Computed values

tetragonal BaCa3Se4 [P4/mmm, No. 123] (under 8 GPa pressure) was studied in DD-RSH-CAM, where its computed energy gap equals 3.01 eV. Experiment gives SnSe (orthorhombic distorted rock salt) at ambient pressure a band gap of 0.9 eV (300 K, indirect). Within r2SCAN+rVV10, tetragonal tin monoselenide [I4/mmm, No. 139] (under 2 GPa pressure) is found to have a computed energy gap of 0.00 eV. CaTi2Ir2 [I4/mmm] was studied in r²SCAN, where its ρph(300 K) in the ab plane equals 38.54 μΩ·cm, its phonon resistivity ρph parallel to c at T = 300 K equals 31.25 μΩ·cm, its total EPC strength λ equals 0.348 and its electronic mean free path ℓ at 300 K equals 5.040 nm. Within PBEsol, orthorhombic Ti3InN [Cmmm, No. 65] is found to have an electronic DOS in a window of about ±0.2 eV centered on the Fermi energy of 0.720 states/eV per atom, a polycrystalline shear modulus in the Voigt-Reuss-Hill approximation of 66.43 GPa, an E_VRH of 171.9 GPa, a Poisson's ratio (Hill) of 0.294, a longitudinal acoustic velocity (polycrystalline average) of 6.129 km s⁻¹ and a polycrystalline transverse sound velocity of 3.309 km s⁻¹. As measured, unstrained SiO2 (quartz, P3121) has a band gap of 9.0 eV (approximate). Within HSEsol, low cristobalite (silica) (under uniaxial strain of +2% in the [001] direction) is found to have a computed energy gap of 7.36 eV. orthorhombic LiInSi2O6 [C222, No. 21] was studied in HSE06+BSE, where its binding energy E_bind of the lowest momentum-direct exciton equals 1.425 eV, its lowest bright exciton energy equals 4.275 eV and its refractive index n at 589 nm with electron-hole interaction equals 1.707. In experiments on BiS2 (C2/m), the optical gap is 1.1 eV (at an unstated temperature, by UV-Vis-NIR spectroscopy). triclinic bismuth disulfide [P-1, No. 2] was studied in LDA, where its computed energy gap equals 0.87 eV. Within PET-OMat-S (machine-learned potential), trigonal Li3TbBi2 [P-3m1, No. 164] is found to have a lowest zone-centre optic mode frequency (negative when imaginary) of 64.83 cm-1. Within HSE06, monoclinic YScAl2N4 [C2/m, No. 12] (+3% isotropic strain within the (001) plane) is found to have a computed lowest direct band-gap energy E_dir of 2.630 eV. monoclinic SrAgI2Br [C2, No. 5] was studied in PBEsol+D3(BJ), where its ΔEf equals -1.55 eV/atom. orthorhombic ScGaAl2N4 [Pmm2, No. 25] (under biaxial strain of +2% in the (001) plane, other dimensions fixed) was studied in HSE06, where its computed energy gap equals 3.80 eV. Within SevenNet-l3i5 (machine-learned potential), CaN6 [Fddd] is found to have a maximum zone-centre phonon frequency ω_max of the modelled cell of 2229 cm-1. Within PBEsol, Mo2CuAl [P4/mmm] is found to have a lowest zone-centre optic mode frequency (negative when imaginary) of 140.7 cm-1. orthorhombic MgCuO2 [Cmme, No. 67] (under uniaxial strain of -3% in the [010] direction) was studied in r2SCAN+D3(BJ), where its computed energy gap equals 0.00 eV. CuScSe2 [I-42d] was studied in LDA, where its harmonic average of the effective mass of holes over crystal directions equals 1.288 m0. orthorhombic HfPdSn [Cmcm, No. 63] was studied in PBEsol, where its electronic DOS in a window of about ±0.4 eV centered on the Fermi energy equals 0.607 states/eV per atom, its polycrystalline shear modulus in the Voigt-Reuss-Hill approximation equals 55.75 GPa, its E_VRH equals 148.4 GPa, its maximum zone-centre phonon frequency ω_max of the modelled cell equals 213.6 cm-1, its Poisson's ratio (Hill) equals 0.331 and its longitudinal acoustic velocity (polycrystalline average) equals 4.274 km s⁻¹.